First-principles data

| Crystal | Symmetry | experiment | Theory | Remark | Result |
|---|---|---|---|---|---|
| antimony selenide iodide | Pnma | - | HSE06+D3 | the highest polar mode's | TO(Γ) frequency 224 cm^-1 |
| α-stannous selenide | Pnma | SnSe (Fm-3m): volume 27.27 Å³/atom (diffraction) | vdW-DF3-opt2 | - | atomic volume 27 Å^3/atom |
| CaV2O6 | C2/m | - | RPBE | it relaxed far from the starting structure; of the electrons alone, at long wavelengths | index of refraction 1.91; n$_{max}$ − n$_{min}$ 0.328 |
| orthoferrite samarium ferrite | - | saturation moment per atom 0.0082 μB (orthoferrite, in a saturating field, weak ferromagnetic moment of canted antiferromagnet) | HSEsol | in its own antiferromagnetic order; 4f moments left out | magnetic moment 0.0 Bohr magnetons per atom |
| zinc tungsten oxide | P2/c | highest zone-centre phonon 908 cm⁻¹ (wolframite, monoclinic, powder, 300 K, Raman scattering) | HSE06+D3 | without LO-TO splitting | highest phonon wavenumber at q = 0 (without LO–TO splitting) 940 cm^-1 |
| PrAlO3 | R-3c | - | PBE0 | 4f levels left out | calculated band gap E$_{g}$ 6.3 eV |
| delta3-molybdenum mononitride | - | a = 5.725, c = 5.608 Å (hexagonal, N superlattice) | optB86b-vdW | - | lattice parameter a 5.719 Å; lattice parameter c 5.652 Å |
| Hg$_{3}$Tl$_{2}$S$_{4}$ | C2/c | volume 25.07 Å³/atom (293 K, diffraction) | optB86b-vdW | - | atomic volume 26 Å^3/atom |
| Cs$_{2}$Sb | Pnma | a = 15.985, b = 6.319, c = 10.995 Å (diffraction, on the paper's own axes) | BEEF-vdW | - | lattice parameter a 16.788 Å; unit cell dimension b 6.564 Å; lattice parameter c 11.531 Å |
| CuAl2-type iron digermanide | - | - | PBE+D3 | - | heat of formation -0.2 eV per atom |
| hexagonal Laves phase Os$_{2}$Sc | - | - | r2SCAN meta-GGA | - | spin moment of osmium 0.00 Bohr magnetons |
| hexagonal tantalum diboride | - | a = 3.088, c = 3.226 Å (hexagonal) | revTPSS | - | lattice parameter a 3.085 Å; lattice parameter c 3.284 Å |
| B2 PtSc | - | volume 17.45 Å³/atom (diffraction) | BLYP | - | atomic volume 19 Å^3/atom |
| monazite-(Nd) (neodymium(III) phosphate) | - | - | HSE06 hybrid DFT | 4f levels left out | calculated smallest direct gap 7.55 eV |
| CaTi2O4-type magnesium chromite | - | MgCr2O4 (Fd-3m): volume 10.32 Å³/atom (293 K, diffraction) | revPBE+D3 | - | atomic volume 9 Å^3/atom |
| K4Nb2S11 | Pca21 | - | optB86b-vdW | - | heat of formation -1.0 eV per atom |
| B6P | R-3m | Debye temperature 1160 K (boron carbide type, from elastic constants, sound velocities) | SCAN | - | longitudinal wave velocity v$_{l}$ 13.6 km/s; transverse speed of sound 8.89 km/s; Debye temperature 1413 K |
| NaCl-type barium monoselenide | - | band gap 3.42 eV (NaCl type, single crystal, 2 K, indirect, X conduction band to Gamma valence band) | rev-vdW-DF2 | - | calculated band gap E$_{g}$ 1.9 eV |
| Th3P4-type trizirconium tetranitride | - | - | r2SCAN meta-GGA | - | heat of formation -1.7 eV per atom |
| spinel cadmium selenochromite | Fd$\bar{3}$m | - | r2SCAN meta-GGA | - | cohesive energy (E$_{c}$) 3.43 eV per atom |
| ZrO2 | P42/nmc | ZrO2 (baddeleyite, P21/c): size of the birefringence 0.07 (greatest minus least index); ZrO2 (tetragonal, P42/nmc): refractive index 2.05 (film, visible region, approximate) | revPBE+D3 | of the electrons alone, at long wavelengths | index of refraction 2.34; n$_{max}$ − n$_{min}$ 0.142 |
| rhombohedral BiFeO3 | R3c | bulk modulus 100 GPa (powder, synchrotron XRD in a diamond anvil cell at room temperature) | BEEF-vdW, Reuss's bound, as under hydrostatic pressure | - | bulk modulus K 82 GPa |
| TbMnO3 | Pnma | - | PBE+D3 | - | heat of formation -2.7 eV per atom |
| tetragonal barium tungsten oxide | - | - | HSE06+D3 | - | NAC-corrected ω$_{max}$ at Γ 967 cm^-1 |